First-principles data

Crystal; Symmetry; System; experiment; Method; Mean atomic volume [Å^3/atom]
Co6Al5Si; Cmmm; -; -; GGA-PBEsol; 11.1
Ni2Fe2Co2Pd; Pm; Pm order with 46% unlike pairs; -; EAM (force field); 11.8
Ba3Si2Ge2; Immm; -; -; PET-MAD-S 1.6 (machine-learned potential); 29.4
C12H12Cl4AgN2; P-1; -; -; rVV10; 11.6
Mn3GaVSe8; R3m; -1% biaxial strain in the (0001) plane; -; MACE-MPA-0 (machine-learned potential); 21.1
Nb4N5; I4/m; -; volume = 11.28 Å³/atom (diffraction); r²SCAN; 11.3
In7P6Sb; Cm; -; -; r²SCAN; 26.9
Cr2Fe5Ni; I4/mmm; -; -; PET-OMat-S (machine-learned potential); 11.1
CaMgYTaO6; F-43m; -; -; HSE; 11.9
SrCF; C2/m; -3% biaxial strain in the (001) plane; -; WC; 16.6
V8W; I4/mmm; -; -; GGA-PBEsol; 13.2
Au2TeBr6; R-3; -; -; HSE06+D3(BJ); 28.2
Ga3B3As4P2; P3m1; -; -; GGA-PBEsol; 17.2
Ta2VN3; P-6; -; -; r²SCAN; 10.7
RhNiZnGa; F-43m; +2.4% biaxial strain in the (110) plane; -; HSE; 13.0
W3Se3S2Te; Cm; -; -; MACE-MPA-0+D3(BJ) (machine-learned potential); 20.0